{"formula": "Eu3 Pt4 Sc1", "sg": "#123", "xc": "PBEsol", "a [Å]": 3.410, "c lattice constant [Å]": 14.15, "calculated density [g/cm3]": 12.93, "mean distance to the closest neighbouring atom [Å]": 2.942}
{"formula": "Hg2 Mg1 Pd5", "sg": "#139", "xc": "r2SCAN", "near-Fermi-level density of states (DOS, window half-width ≈ 0.2 eV) [states/eV per atom]": 0.170, "arithmetic mean of the Voigt and Reuss shear moduli [GPa]": 38.37, "aggregate Young's modulus Y (VRH) [GPa]": 105.2, "elastic stiffness constant C11 [GPa]": 197.6, "elastic stiffness constant C12 [GPa]": 78.65, "elastic stiffness constant C13 [GPa]": 130.7}
{"formula": "Mo1 Ru5 Ta1 W1", "sg": "#8", "xc": "vdW-DF-C09", "remark": "doubtful: it includes the strain energy of another functional's geometry", "formation enthalpy [eV per atom]": -0.1}
{"formula": "CsTlIn2ICl3", "sg": "Pm", "xc": "PET-OMat-S (machine-learned potential)", "remark": "doubtful: it relaxed to a cell whose proportions differ from the given one's by over 8%", "arithmetic mean of the Voigt and Reuss shear moduli [GPa]": 3.53, "aggregate Young's modulus Y (VRH) [GPa]": 9.27, "Hill-averaged Poisson ratio": 0.315, "polycrystalline longitudinal elastic wave velocity vl [km s⁻¹]": 1.804, "shear sound speed (polycrystalline) [km s⁻¹]": 0.939, "Debye temperature from elastic constants [K]": 90.34}
{"formula": "Al2 Mg2 O5", "sg": "#194", "xc": "MACE-MPA-0 (machine-learned potential)", "cell volume per atom [Å³/atom]": 11}
{"formula": "Ag3 Ga2 Se6 Tl1", "sg": "#12", "xc": "PET-OMAD-S (machine-learned potential)", "bulk modulus K [GPa]": 68}
{"formula": "At1 In1", "sg": "#225", "xc": "PBEsol", "effective mass of electrons [mₑ]": 0.15}
{"formula": "Na1 Nb1 S2", "sg": "#187", "case": "-3% biaxial strain in the (0001) plane", "xc": "r2SCAN+D3(BJ)", "cell volume per atom [Å³/atom]": 17, "experiment": "unstrained Na1 Nb1 S2 (P63/mmc): volume = 17.81 Å³/atom (diffraction)"}
{"formula": "Co3 Ge1 O4", "sg": "#121", "xc": "PBEsol", "near-Fermi-level density of states (DOS, window half-width ≈ 0.2 eV) [states/eV per atom]": 0.439, "near-EF spin polarization [%]": -88.76, "maximum local spin moment [μ_B]": 2.171}
{"formula": "Cd4 Pb1 Se5", "sg": "#44", "case": "-3% uniaxial strain along [001]", "xc": "TM", "effective mass of electrons [mₑ]": 0.65}
{"formula": "Bi1 P1 Te1 Zn1", "sg": "#166", "xc": "r2SCAN+D3(BJ)", "theoretical energy gap [eV]": 0.7}
{"formula": "As1 Gd4 Ge1 Se2", "sg": "#10", "xc": "PET-OMat-S (machine-learned potential)", "formation enthalpy [eV per atom]": -1.6}
{"formula": "Ti9O17", "sg": "P-1", "case": "-1% biaxial strain in the (010) plane", "xc": "r2SCAN", "a [Å]": 5.461, "lattice constant b [Å]": 7.157, "c lattice constant [Å]": 14.59, "calculated density [g/cm3]": 4.337, "mean distance to the closest neighbouring atom [Å]": 1.902, "shortest O nearest-neighbour distance [Å]": 1.825, "experiment": "Ti9O17 (P-1): a = 5.524 Å (X-ray diffraction, on the paper's own axes)"}
{"formula": "B1 Ga1 O4 Pb1", "sg": "#62", "xc": "TASK", "theoretical energy gap [eV]": 4.8}
{"formula": "HfReS2Se2", "sg": "P-3m1", "xc": "LDA", "theoretical energy gap [eV]": 0.0}
{"formula": "C5H13Cl3N2Zn", "sg": "#4", "case": "at 4 GPa", "xc": "DD-PBE0", "theoretical Eg^dir [eV]": 8.701}
{"formula": "S2 Se4 Sn2 Ta1", "sg": "#12", "xc": "HSE06", "remark": "doubtful: it includes the strain energy of another functional's geometry", "formation enthalpy [eV per atom]": -0.5}
{"formula": "AlBNP", "sg": "P3m1", "xc": "PBEsol", "cell volume per atom [Å³/atom]": 11}
{"formula": "Nb1 Ru1", "sg": "#129", "xc": "PBEsol", "bulk modulus K [GPa]": 230}
{"formula": "C24 F16 N2", "sg": "#14", "xc": "rVV10", "cell volume per atom [Å³/atom]": 12}
{"formula": "Al5BP6", "sg": "C2/m", "xc": "AM05", "formation enthalpy [eV per atom]": -0.1}
{"formula": "Ir1 Mg2 O6 Zn1", "sg": "#146", "xc": "MACE-MPA-0 (machine-learned potential)", "cell volume per atom [Å³/atom]": 11}
{"formula": "molybdenum diphosphide", "sg": "#36", "case": "-1.5% uniaxial strain along [100]", "xc": "r2SCAN+D3(BJ)", "near-Fermi-level density of states (DOS, window half-width ≈ 0.2 eV) [states/eV per atom]": 0.146, "strain energy [meV atom⁻¹]": 2.932, "stress along the uniaxial loading direction (positive for tension) [GPa]": -4.424}
{"formula": "RbKNaP", "sg": "P63mc", "xc": "PBEsol", "Debye temperature from elastic constants [K]": 217.7}